First-principles data

With GFN1-xTB (tight binding), we obtain for the cobalt nickel silicide CoNi$_3$Si$_8$ (space group R-3m) ((0001) in-plane biaxial strain of +1%) an average volume per atom of 14.7 Å^3/atom.
With AM05, we obtain for ordered Hf$_{0.25}$Zr$_{0.25}$Ti$_{0.5}$O$_2$ (space group P-4m2) ((110) in-plane biaxial strain of -1.6%) an average volume per atom of 12.6 Å^3/atom.
With DFT (PBE), we obtain for manganese(II) sulfide (space group R-3m) ((0001) in-plane biaxial strain of -0.8%) a total magnetic moment per atom of 0.00 μ_B/atom.
Calculations on a sheet of TiS2 with DFT (PBEsol) yield an average two-dimensional elastic modulus E$_{2D}$ of 80.72 N/m.
With PBE+D3(BJ), we obtain for 2H-gallium arsenide ((0001) in-plane biaxial strain of +2.4%) an average volume per atom of 24.1 Å^3/atom. Measurements on unstrained GaAs (F-43m) find a volume of 22.59 Å³/atom (diffraction).
With DFT (PBE), we obtain for dihafnium nitride (space group P4$_2$/mnm) (+2% [001] uniaxial strain) an average volume per atom of 15.7 Å^3/atom.
Calculations on a two-dimensional (2D) nanosheet of calcium cadmium chloride CaCdCl$_4$ (uniaxial ΔL/L$_0$ = +1.5% along the in-plane direction orthogonal to a shortest lattice vector) with RPBE yield a valence band maximum below the vacuum level of 8.00 eV.
Calculations on the barium tin titanium oxide Ba$_2$SnTiO$_6$ (space group P4/mmm) (-0.5% [100] uniaxial strain) with DFT (PBEsol) yield an average volume per atom of 13.4 Å^3/atom.
With DFT (PBE), we obtain for Pb$_3$SnS$_2$Se$_2$ (space group Pmmm) (-2% [100] uniaxial strain) a first-shell Pb bond distance (max.) of 3.071 angstrom and a mean strain normal to the load axis of 0.610 %.
Calculations on hexagonal mercury(II) oxide ((0001) in-plane biaxial strain of +1.5%) with PBE+D3(BJ) yield an out-of-plane strain ε$_⊥$ for the (0001) orientation of -1.044 %.
Calculations on BaPbSO$_6$ (space group F-43m) with r2SCAN meta-GGA yield a lowest ω$_{opt}$(Γ) (< 0 if imaginary) of -32.02 cm-1.
With DFT (PBE), we obtain for WMo3N2 (space group Imm2) (-0.8% biaxial strain in the (100) plane) a unit-cell edge length a of 4.232 angstrom, a b lattice parameter of 4.207 angstrom, a cell parameter along the c axis of 8.170 angstrom, a mass per unit volume of 11.41 g/cm³, a nearest-neighbor distance averaged over all atoms of 2.106 angstrom and a shortest N–neighbor distance in the first coordination shell of 2.099 angstrom.
Calculations on the Al-Co-Ni compound AlCo$_2$Ni (space group P2$_1$/m) with vdW-DF yield a density of states N(E) averaged over approximately E$_F$ ± 0.2 eV of 0.881 states/eV per atom, a near-E$_F$ spin polarization of -37.43 % and a largest single-site spin moment (m$_{max}$) of 1.280 μB.
With DFT (PBEsol), we obtain for ordered Ge$_{0.75}$Sn$_{0.25}$ (space group P3m1) a heat of formation of 0.05 eV atom⁻¹.
Calculations on lithium metagermanate (space group Cmc2$_1$) with DFT (PBE) yield a computed smallest direct gap of 3.717 eV. Experimentally, it has an optical gap of 6.0 eV.
Calculations on Pt2Ni6GeSi7 (space group Pm) (at 5 GPa) with PET-OMAD-S (machine-learned potential) yield an average volume per atom of 12.4 Å^3/atom.
Calculations on K$_4$SbTaO$_6$ (space group P3) with r2SCAN meta-GGA (remark: doubtful) yield a hole effective mass (harmonic mean over directions) of 5.784 m₀.
Calculations on GaAlSb2 (space group C2/m) with DFT (PBE) yield a bulk modulus K of 54 GPa.
Calculations on the niobium tungsten molybdenum selenide NbWMo$_2$Se$_8$ (space group Imm2) ((010) in-plane biaxial strain of -1.5%) with PBE+D3(BJ) yield a unit-cell edge length a of 3.268 angstrom, a b lattice parameter of 25.38 angstrom, a cell parameter along the c axis of 5.659 angstrom, a mass per unit volume of 7.785 g/cm³, a nearest-neighbor distance averaged over all atoms of 2.530 angstrom and a shortest Se–neighbor distance in the first coordination shell of 2.525 angstrom.
Calculations on CuPdNiGa (space group F-43m) with DFT (PBE) yield a mass per unit volume of 9.491 g/cm³, a nearest-neighbor distance averaged over all atoms of 2.569 angstrom, a unit-cell edge length a of 5.933 angstrom and a mean bond length between the Pd site and its 8 nearest neighbours of 2.569 angstrom.
Calculations on PNbS$_4$ (space group I-4) ((001) in-plane biaxial strain of -2%) with SevenNet-l3i5 (machine-learned potential) yield a lowest ω$_{opt}$(Γ) (< 0 if imaginary) of 70.36 cm-1.
Calculations on ordered In$_{0.5}$Ga$_{0.5}$P$_{0.5}$As$_{0.5}$ (space group P3m1) with HSE06@PBE yield a computed E$_{gap}$ of 0.74 eV.
With DFT (PBEsol), we obtain for ordered In$_{0.5}$Sc$_{0.5}$N (space group P3m1) (pressure: 6 GPa) an average volume per atom of 14.2 Å^3/atom.
With MACE-MPA-0 (machine-learned potential), we obtain for ordered SnSi$_{1.5}$Ge$_{0.5}$C$_2$ (space group R3m) ((0001) in-plane biaxial strain of +1%) an average volume per atom of 15.0 Å^3/atom.